When rock-salt europium sulfide (Fm-3m) is calculated with PBE, the volume per atom is 25.0 Å³ per atom. Measurements on it find a volume of 26.58 Å³/atom (diffraction).

When Ac2Cu2O5 (Cmcm) is calculated with r2SCAN, the D_calc is 9.00 g/cm3, the energy relative to competing phases is 8 meV atom⁻¹ and the atomization energy per atom is 5.56 eV atom⁻¹.

When potassium osmate (P-62m) is calculated with r2SCAN, the D_calc is 4.96 g/cm3, the energy relative to competing phases is -15 meV atom⁻¹ and the atomization energy per atom is 4.59 eV atom⁻¹.

We ran r2SCAN on RaPbO3 (Imma) and found that its D_calc is 9.79 g/cm3, its energy relative to competing phases is -28 meV atom⁻¹, its atomization energy per atom is 4.41 eV atom⁻¹ and its electronic density of states at the Fermi level N(E_F) is 0.04 per eV per atom.

When CaRh2O4 (Pnma) is calculated with r2SCAN, the volume per atom is 10.8 Å³ per atom. In the lab, it shows a volume of 10.48 Å³/atom (diffraction).

We ran r2SCAN on LuScBe2Ga2 (P3m1) and found that its volume per atom is 16.1 Å³ per atom.

We ran r²SCAN+rVV10 on KCuSe (P63/mmc) and found that its volume per atom is 23.5 Å³ per atom. In the lab, it shows a volume of 24.06 Å³/atom (diffraction).

When LiHg3 (P63/mmc) is calculated with r2SCAN, the magnetic moment is 0.00 μ_B/atom.

When CaMnO2 (P21/m) is calculated with r²SCAN+U, the formation enthalpy is -2.61 eV atom⁻¹.

We ran optB86b-vdW on cesium tetrachlorogallate (I41/a) and found that its magnetic moment is 0.00 μ_B/atom.

We ran HSE06 on indium arsenide and found that its theoretical band gap is 0.43 eV. In the lab, InAs (F-43m) shows a band gap of 0.35 eV (298 K).

We ran r²SCAN+U fit to orders, Monte Carlo on KPdCrF6 (F-43m) and found that its Curie temperature from energy mapping is 159 K.